Calculated properties

Crystal & Space group & Functional & Mean atomic volume [Å^3/atom] & lab value \\
\hline
Ba2NiMnO6 & R-3m & r2SCAN meta-GGA & 13 & - \\
GaAsO$_3$ & Pnma, No. 62 & r2SCAN+rVV10 & 10 & - \\
KPt$_2$Be$_2$ & I4/mmm, No. 139 & r2SCAN meta-GGA & 20 & - \\
Ni$_3$ZnGa$_2$ & P$\bar{3}$m1, No. 164 & r2SCAN meta-GGA & 12 & - \\
TaMnB & P$\bar{6}$2m, No. 189 & DFT (PBE) & 11 & - \\
CsNaCo$_4$As$_4$ & P4/mmm, No. 123 & r2SCAN meta-GGA & 19 & - \\
Ni$_3$PdTe$_4$ & P$\bar{3}$m1, No. 164 & r2SCAN meta-GGA & 19 & - \\
PuZn$_2$Al$_2$ & I4/mmm, No. 139 & DFT (PBE) & 19 & - \\
NaClF$_2$ & I$\bar{4}$m2, No. 119 & DFT (PBE) & 24 & - \\
CsBa2InPa2O9 & Amm2 & r2SCAN meta-GGA & 17 & - \\
Li$_3$La$_2$Bi$_3$ & R$\bar{3}$m, No. 166 & r2SCAN+rVV10 & 27 & - \\
Ra$_2$FeO$_4$ & C2/m, No. 12 & r2SCAN meta-GGA & 18 & - \\
chromium(III) oxyhydroxide (CrO(OH)) & P2$_1$3, No. 198 & DFT (PBE) & 8 & CrO(OH) (Pmn21): volume 7.70 Å³/atom (diffraction) \\
Rb2NaPbAs2 & Ibam & r2SCAN meta-GGA & 33 & - \\
KOsO$_3$ & R$\bar{3}$, No. 148 & r2SCAN+rVV10 & 15 & - \\
HgCH3Cl & P21/m & r2SCAN+D4 & 16 & - \\
LiLaAu4O8 & Pmm2 & r2SCAN meta-GGA & 15 & - \\
Cs3BiF6 & Pm-3n & r2SCAN meta-GGA & 30 & - \\
Hg$_3$CrS$_2$F$_6$ & P$\bar{3}$m1, No. 164 & r2SCAN+rVV10 & 18 & - \\
BaSr$_2$SiO$_5$ & I4/mcm, No. 140 & r2SCAN meta-GGA & 15 & - \\
CsNdTe$_2$ & R$\bar{3}$m, No. 166 & r2SCAN+rVV10 & 41 & volume 40.78 Å³/atom (diffraction) \\
Rb$_2$SF$_6$ & C2/m, No. 12 & r2SCAN meta-GGA & 19 & - \\
Al4P2Se3 & Cc & HSE06 hybrid DFT & 23 & - \\
RhAsTe & P2$_1$3, No. 198 & r2SCAN+rVV10 & 20 & - \\